Simulation summary

Compound  Symmetry  Case  Theory  Remark  Result  experimental value
Mo2NbHfN4  P3m1  -  DFT-PBEsol  -  lattice constant a 2.959 Å; lattice constant c 10.90 Å; density 10.43 g/cm³; mean distance to the nearest neighbour 2.155 Å  -
Ga2CuIr2FeTi2  P-4m2  biaxial ε∥ = -1.5%, (001) plane  MACE-MPA-0 (machine-learned potential)  -  volume 14 Å³ per atom  -
Sc2IrNi2Pt  C2/c  -  DFT-PBEsol  -  density of states within about 0.4 eV of the Fermi level 0.861 states/eV per atom  -
Cu2ZnSi2  C2/m  +1% biaxial strain in the (001) plane  DFT-r2SCAN  -  volume 15 Å³ per atom  -
carbonyl sulfide  R3m  at 1.5 GPa  optB88-vdW  -  volume 18 Å³ per atom  -
AlFeGe  P4/nmm  -  DFT-HSE06  -  elastic constant C33 320.3 GPa; elastic constant C44 67.45 GPa; Poisson's ratio (Hill average) 0.245; longitudinal speed of sound in a polycrystal 6.646 km/s; transverse speed of sound in a polycrystal 3.861 km/s; elastic Debye temperature 529.8 K  -
Cs3RbBr4  Im-3m  -  DFT-PBEsol  -  elastic constant C44 8.17 GPa; Poisson's ratio (Hill average) 0.251; longitudinal speed of sound in a polycrystal 2.540 km/s; transverse speed of sound in a polycrystal 1.464 km/s; elastic Debye temperature 144.8 K  -
hafnium disulfide  Pa-3  -  HSE06+D3  -  calculated band gap 1.2 eV  HfS2 (P-3m1): band gap 1.96 eV (indirect)
AuCuPdSn  Ama2  -  DFT-PBEsol  -  density of states within about 0.2 eV of the Fermi level 0.373 states/eV per atom  -
PbCuLa  P63mc  -  PET-OMAD-S (machine-learned potential)  -  volume 24 Å³ per atom  -
nitinol  P4/nmm  -  PET-OMat-S (machine-learned potential)  -  formation energy -0.3 eV per atom  TiNi (Pm-3m): formation enthalpy -62.19 kJ/mol (solution calorimetry in liquid Al)
LiAuMn  I4mm  parallel spin alignment  DFT-r2SCAN  -  density of states within about 0.4 eV of the Fermi level 0.328 states/eV per atom; spin polarisation near the Fermi level -17.97 %; largest spin moment on one atom 4.063 μB  -
nickel monoaluminide  P213  -  DFT-PBEsol  -  density of states within about 0.2 eV of the Fermi level 0.355 states/eV per atom; energy relative to the CsCl type structure 31.98 meV/atom  -
Cr2ScGe2  I4/mmm  biaxial ε∥ = -1%, (001) plane  DFT-r2SCAN  -  calculated band gap 0.0 eV  -
Ni2CoTa3Si3  P3m1  -  LAK  -  calculated band gap 0.0 eV  -
PtSn2TaS8  P2/m  biaxial ε∥ = +0.5%, (001) plane  rev-vdW-DF2  -  energy relative to the unstrained cell 0.482 meV/atom; mean in-plane stress, positive in tension 0.741 GPa  -
PbCaSr  Pnma  sheared by +2.4% between the [010] and [001] axes  DFT-HSE06  -  calculated band gap 0.7 eV  -
Al5InAs4P2  P3m1  at 2 GPa  DFT (LDA)  -  calculated smallest direct gap 1.595 eV  -
Bi4Sc2Ba3  C2/m  biaxial ε∥ = +1.5%, (100) plane  evGW0@r2SCAN  doubtful: the step to a band edge, which was taken from another method's bands, may not hold here  calculated smallest direct gap 1.329 eV  -
NbTaSr2N2O4  P4bm  -  DFT-PBEsol  -  formation energy -2.4 eV per atom  -
NbTiZrSb  I4/mmm  -  DFT-PBEsol  -  formation energy -0.4 eV per atom  -
PbNi2Co  P4/mmm  -  DFT-PBEsol  -  density of states within about 0.2 eV of the Fermi level 1.046 states/eV per atom; mean Fermi velocity 1.656 10⁵ m/s; spin polarisation near the Fermi level -76.66 %; largest spin moment on one atom 0.878 μB  -
Pd2Pt5Nb  I4/mmm  -  DFT-r2SCAN  -  density of states within about 0.2 eV of the Fermi level 0.901 states/eV per atom  -
Sn4Ti2SrBaO12  I4mm  biaxial ε∥ = +1%, (001) plane  DFT-PBEsol  -  lattice constant a 5.686 Å; lattice constant c 16.16 Å; density 6.278 g/cm³; mean distance to the nearest neighbour 2.096 Å; shortest distance from Ba to its first shell of neighbours 2.714 Å; longest distance from Ba to its first shell of neighbours 2.947 Å  -